First-principles data

According to optPBE-vdW, Hf3ZrPd4Ge4 (Cm) has a density of states within about 0.4 eV of the Fermi energy of 0.265 states/eV per atom.
According to DFT (LDA), KSrAs (P4/nmm) has an electron band mass of 0.22 mₑ.
According to MVS, Sc4PtZnAlGa (R3m) has a density of states within about 0.2 eV of the Fermi energy of 0.434 states/eV per atom.
At the DFT (r2SCAN) level, RuCo3Si8 (Cmmm) (at 4 gigapascals) shows a longest Ru bond length in the first coordination shell of 2.415 Å and a ΔV/V of -1.948 %.
At the MACE-MPA-0 (machine-learned potential) level, CrPd5P (P4/mmm) (remark: without LO-TO splitting) shows a highest-frequency Γ mode without LO–TO splitting of 279 cm^-1.
According to PET-OMat-S (machine-learned potential), WMo2Ni2 (I4mm) has a lowest q = 0 optical phonon frequency ν_opt (minus sign if imaginary) of 108.4 cm^-1.
At the MACE-MPA-0 (machine-learned potential) level, AgAu2CoIn2 (P3m1) shows a lowest q = 0 optical phonon frequency ν_opt (minus sign if imaginary) of 51.18 cm^-1.
At the EAM (force field) level, Ni4Ag5Cu (P4/mmm) shows a volume of 14.6 Å3/atom.
According to LAK, cubic perovskite BaNbO3 has a volume of 14.5 Å3/atom. As measured, it has a volume of 13.18 Å³/atom (diffraction).
According to optB88-vdW, TiPt2Al (P4/mmm) (biaxially strained by -3% in the (001) plane) has a lowest q = 0 optical phonon frequency ν_opt (minus sign if imaginary) of 72.35 cm^-1.
At the PET-OMat-S (machine-learned potential) level, Y3RuSn3Ge2 (P-62m) (+1.5% [1-100] uniaxial strain) shows an energy relative to the unstrained structure of 0.483 meV per atom and a uniaxial stress (tension positive) of 0.412 GPa.
According to hybrid DFT (HSE06), zincblende MnTe (ε_biax = +1.5% in the (111) plane, all other strains zero) (remark: doubtful) has a theoretical band gap of 1.35 eV. Experimentally, MnTe (zincblende, F-43m) has a band gap of 3.2 eV (film, s-p bandgap, MBE epilayer, optical reflectance).